ordered AlSe0.5S0.5, As_S in a sheet, site fraction 1/8
functional: DFT (LDA)
electron affinity: 5.3 eV

rock-salt SrO (space group Fm-3m), (110) surface, 7.2 Å film
functional: DFT (PBEsol)
mean nearest-neighbor separation: 2.371 Å
separation of the film's two opposite outermost atomic planes: 5.290 Å
smallest interatomic separation: 2.365 Å

rhombohedral NaAlSSe (space group R3m, rhombohedral)
functional: DFT (LDA)
cell volume per atom: 19 Å3/atom

tetragonal Rh-Pt compound RhPt (110) (space group P4/mmm, tetragonal), 11.6-Å-thick slab
functional: PET-OMAD-S (machine-learned potential)
surface energy σ: 2.4 J m-2

hexagonal lanthanum oxysulphide (11-20), 8.1-Å-thick slab
functional: optB86b-vdW
calculated Eg (direct): 2.510 eV

SnSiO4 (space group P21), Ga substituting for Sn, 1 in 4
functional: DFT (PBEsol)
net spin magnetic moment per cell: 1 μ_B
largest atomic spin magnetic moment: 0.120 μ_B

monoclinic titanium cobalt nickel silicide (Ti2CoNiSi2) (space group P2_1/m, monoclinic)
functional: DFT (PBEsol)
DOS near EF (about ±0.4 eV): 0.730 states/eV per atom

TiVO4 (space group Cmmm), Nb substituting for V, 1 in 4
functional: DFT (PBEsol)
DOS near EF (about ±0.4 eV): 0.361 states/eV per atom
degree of spin polarisation around EF: 83.68 %
net spin magnetic moment per cell: 3.998 μ_B
largest atomic spin magnetic moment: 1.208 μ_B

trigonal ordered In0.5Ga0.5As (space group P3m1, trigonal), V_In (q = 0) (site 1 of 3), periodic cell with 48 atoms
functional: revPBE+D3(BJ)
largest atomic spin magnetic moment: 0.633 μ_B

B1 indium(III) nitride (110), 16.5-Å-thick slab
functional: DFT (PBEsol)
surface energy σ: 1.7 J m-2

orthorhombic Ti-W compound TiW (100) (space group Cmmm, orthorhombic), 9.4-Å-thick slab
functional: DFT (LDA)
surface energy σ: 3.1 J m-2

tetragonal Fe-Co-Ni compound Fe2CoNi (110) (space group P4/mmm, tetragonal), 6.2-Å-thick slab
functional: DFT (PBE)
DOS near EF (about ±0.2 eV): 0.963 states/eV per atom
largest atomic spin magnetic moment: 2.925 μ_B

InGaAl2N4 (space group Pm)
functional: GW (G0W0@PBE)
calculated band-gap energy: 2.6 eV

rhombohedral Li-Ga compound Li3Ga2 (space group R-3m, rhombohedral), Ga_Li (q = 0) (next to 7 Ga and 7 Li), supercell size: 35 atoms, chemical potential limit: Ga-rich
functional: PET-OMAD-S (machine-learned potential)
defect formation enthalpy ΔHf: 0.1 eV

tetragonal ordered Mo0.5W0.5O3 (space group P4mm, tetragonal)
functional: DFT (r2SCAN)
remark: doubtful: the cell and its end members may not have kept one structure
WO3–MoO3 mixing energy (P4/nmm endmembers as reference): 3.088 meV/atom

GaVC2 (space group R3m), neutral C vacancy (next to 3 Ga and 1 V), 28-atom cell, from the pure elements
functional: DFT (PBE)
remark: doubtful
defect formation enthalpy ΔHf: 0.2 eV

hexagonal SnGe2Si3C6 (space group P-62m, hexagonal)
functional: r2SCAN+rVV10
E_form: 0.7 eV/atom

monoclinic Te2GeO6 (space group P2_1/c, monoclinic)
functional: HSE06@PBE
calculated Eg (direct): 5.443 eV

tetragonal Zr2CN (110) (space group P4/mmm, tetragonal), 7.0-Å-thick slab
functional: DFT (PBE)
DOS near EF (about ±0.2 eV): 0.280 states/eV per atom

monoclinic Mo3S4Se2 (space group Cm, monoclinic)
functional: DFT (LDA)
mh* (harmonic average over directions): 0.750 m₀

AlN (space group F-43m), (110) surface, 6.2 Å film
functional: revPBE+D3(BJ)
electron affinity: 3.0 eV
experiment: AlN (phase not stated): electron affinity = 1.9 eV (clean surface, approximate)

trigonal WSeTe (space group P-3m1, trigonal), sheet, 2L
functional: HSE06@PBE
calculated Eg (direct): 1.835 eV

tetragonal Co-Ga compound CoGa3 (space group P4_2/mnm, tetragonal)
functional: DFT (PBE)
E_form: -0.3 eV/atom
experiment: formation enthalpy = -117.6 kJ/mol, or -0.3047 eV/atom (powder, 298 K, direct synthesis calorimetry)

In2SbBi (space group P21/m), (010) surface, 7.2 Å film
functional: DFT (PBEsol)
mean nearest-neighbor separation: 3.092 Å
separation of the film's two opposite outermost atomic planes: 4.835 Å
smallest interatomic separation: 2.993 Å